Task: estimate the GGA-PBEsol result for K2NiF4-type dicalcium germanate (biaxial ε_∥ = +1.5%, (001) plane).
Answer: computed band gap 3.1 eV

Task: estimate the HSE result for CdSr2O3 (space group C2/c).
Answer: computed band gap 3.2 eV

Task: estimate the SG4 result for dialuminum tritelluride (space group I4_1md).
Answer: computed band gap 1.5 eV
In the lab, Al2Te3 (phase not stated) shows a band gap of 2.5 eV.

Task: estimate the GGA-PBEsol result for In2S2Te (space group Immm) (cell parameters taken from Sc2S2Te).
Answer: computed band gap 0.0 eV

Q: What does HSE06+D3(BJ) give for molybdenum(VI) fluoride (space group R-3)?
A: The computed band gap is 6.2 eV.

Q: What does GW (G0W0@LDA) give for InSH (space group Pm)?
A: The computed band gap is 2.7 eV.

Task: estimate the r²SCAN result for CsCrSO6 (space group P312) (spins parallel).
Answer: computed band gap 0.4 eV

Task: estimate the HSE result for Na2GaI3 (space group C2/m) (Immm-type ordering).
Answer: computed band gap 3.3 eV

Q: What does GW (G0W0@r²SCAN) give for BTe3O3F15 (space group P6_3/m) (biaxial ε_∥ = +1.5%, (0001) plane)?
A: The computed band gap is 9.1 eV.

Q: What does PBEsol+DMFT give for Zr4TiCrN6 (space group C2/m)?
A: The computed band gap is 0.0 eV.

Task: estimate the HSE result for AgPtAu6 (space group I4/mmm).
Answer: computed band gap 0.0 eV

Task: estimate the HSE result for bismuth(III) fluoride (space group P6_3/mmc) (at p = 10 GPa).
Answer: computed band gap 7.1 eV

Task: estimate the HSE result for fluorite-type neptunium dihydride ((001) in-plane biaxial strain of +2.4%, no out-of-plane cell relaxation) (remark: not the ground state).
Answer: computed band gap 0.0 eV

Task: estimate the GLLB-SC result for C2H6N10O2 (space group P-1).
Answer: computed band gap 4.9 eV

Q: What does TASK give for Tl2HgSnS4 (space group C2)?
A: The computed band gap is 2.4 eV.

Task: estimate the HSE result for Cu2MnGeS4 (space group I-42m).
Answer: computed band gap 1.8 eV
Measurements on Cu2MnGeS4 (Pmn21) find a band gap of 2.21 eV.

Q: What does r²SCAN give for CdZn2STe2 (space group C222) (biaxial ε_∥ = +2%, (001) plane)?
A: The computed band gap is 0.3 eV.

Task: estimate the GGA-PBEsol result for NbSn2 (space group P6_422).
Answer: computed band gap 0.0 eV
In the lab, NbSn2 (Fddd) shows a band gap of 0 eV (a metal, no gap).

Task: estimate the LDA result for dibismuth tritelluride (space group R-3c).
Answer: computed band gap 0.3 eV
Measurements on Bi2Te3 (tellurobismuthite, R-3m) find a band gap of 0.15 eV.

Task: estimate the evGW@r²SCAN result for SiC2N4 (space group Pn-3m) (biaxial ε_∥ = +1.2%, (111) plane) (remark: doubtful: the step to a band edge, which was taken from another method's bands, may not hold here).
Answer: computed band gap 7.1 eV

Q: What does HSE give for La4Ge2SSe (space group Imma) (Imma-type order, 62% pairs of dissimilar atoms)?
A: The computed band gap is 0.0 eV.

Q: What does MS-B86bl give for MgInCoCl6 (space group P312)?
A: The computed band gap is 0.9 eV.

Q: What does HSE give for TaRh5 (space group Cmmm) ((010) in-plane biaxial strain of +1%, no out-of-plane cell relaxation)?
A: The computed band gap is 0.0 eV.

Task: estimate the GAM result for Mg2Hg2S3Se (space group Cmm2) (on the lattice of Mg2Cd2S3Se).
Answer: computed band gap 1.1 eV

Q: What does GGA-PBEsol give for Co8Cu (space group I4/mmm)?
A: The computed band gap is 0.0 eV.

Q: What does GGA-PBEsol give for BaLaCuS2Te (space group Cmcm)?
A: The computed band gap is 0.8 eV.

Q: What does r²SCAN+rVV10 give for CuAgSi4N6 (space group P-6m2)?
A: The computed band gap is 0.3 eV.

Q: What does HSE give for ordered CoGa0.75Al0.25 (space group R-3m) (at p = 6 GPa)?
A: The computed band gap is 0.0 eV.

Q: What does HSE give for BaSr2Mg3O6 (space group C2) (under +4.5% shear between [100] and [010])?
A: The computed band gap is 4.6 eV.

Q: What does HSE give for Co2AlSi2 (space group P-3m1) (biaxial ε_∥ = -3%, (0001) plane)?
A: The computed band gap is 0.0 eV.

Q: What does PBEsol+D3 give for CsRb3P2Cl10 (space group Pmm2)?
A: The computed band gap is 2.9 eV.

Q: What does HSE give for AgSnSb (space group P3m1) (+0.5% biaxial strain in the (0001) plane)?
A: The computed band gap is 0.0 eV.